Formula & Space group & Case & experimental value & Functional & Remark & Result \\
\hline
Ta7Ni6 & R-3m & - & - & PBEsol & - & density of states N(E) averaged over approximately EF ± 0.4 eV 0.933 states/eV per atom \\
W4VB6 & Cmmm, orthorhombic & - & - & SOGGA11 & - & V/N 9.9 A^3/atom \\
TiMoRu2 & P4/mmm, tetragonal & +0.8% biaxial strain in the (100) plane & - & TPSS & doubtful: the average over energy may be far from the value at the Fermi level itself, and can even change the other way & density of states N(E) averaged over approximately EF ± 0.2 eV 0.754 states/eV per atom \\
Co3Ni3Sn2 & Pm, monoclinic & - & - & PBEsol & - & V/N 12.4 A^3/atom \\
ZB indium monophosphide & - & +4.5% shear strain between [001] and [110] & unstrained InP (F-43m): electron mass 0.077 m_e (at Γ) & optB86b-vdW & - & electron effective mass m* 0.04 m_0 \\
zirconium silicon sulfide & P4/nmm, tetragonal & -1% biaxial strain in the (110) plane & unstrained ZrSiS (tetragonal PbFCl type, P4/nmm): a = 3.545, c = 8.058 Å (single crystal, 293 K, single-crystal X-ray diffraction); unstrained ZrSiS (tetragonal, P4/nmm): density 4.91 g/cm³ (directly measured density) & r2SCAN & - & a-axis length 3.546 Å; unit cell dimension c 8.025 Å; density ρ 4.982 g/cc; average distance from each atom to its closest neighbor 2.587 Å; shortest bond length from Si to its first coordination sphere 2.489 Å; first-shell Si bond distance (max.) 2.800 Å \\
NpCr2Ge2 & I4/mmm, tetragonal & - & - & PBEsol & - & E_f 0.03 eV per atom \\
TaFeTe2 & P3m1, trigonal & spins up-up-down & - & HSEsol & - & largest local magnetic moment (spin contribution) 2.534 Bohr magnetons \\
Te3As4 & R-3m, rhombohedral & - & - & r²SCAN+D3(BJ) & doubtful: the k-mesh, or the interpolation on it, may be too coarse & density of states N(E) averaged over approximately EF ± 0.4 eV 0.195 states/eV per atom \\
BiAlF6 & R-3, rhombohedral & - & - & LDA & - & theoretical direct band gap 5.340 eV \\
copper cadmium germanium sulfide & Aem2, orthorhombic & - & - & PBEsol & - & E_f -0.42 eV per atom \\
Fe2Co2Pt5Au3 & Cm & - & - & PET-OMat-S (machine-learned potential) & - & shear modulus (VRH average) 66.96 GPa; polycrystalline Young's modulus (Hill) 178.9 GPa; ν_VRH 0.336; longitudinal sound velocity vl (polycrystalline) 4.042 km s⁻¹; transverse sound velocity vt of the polycrystalline aggregate 2.010 km s⁻¹; elastic-constant Debye temperature TD 272.3 K \\
In2PbC & P63/mmc, hexagonal & on the lattice of In2SnC & - & PET-OMAD-S (machine-learned potential) & - & K0 81 GPa \\
δ-NbNi3 & - & - & a = 4.26, b = 5.116, c = 4.565 Å (diffraction, on the paper's own axes) & r2SCAN & - & a-axis length 4.215 Å; lattice parameter b 5.064 Å; unit cell dimension c 4.512 Å; density ρ 9.276 g/cc; average distance from each atom to its closest neighbor 2.503 Å \\
SrSbAsO6 & P312, trigonal & - & - & SevenNet-l3i5 (machine-learned potential) & - & V/N 14.0 A^3/atom \\
Ta2Ir & I4/mmm & - & - & WC & - & density of states N(E) averaged over approximately EF ± 0.2 eV 0.942 states/eV per atom; mean carrier speed at the Fermi energy 3.775 10⁵ m/s \\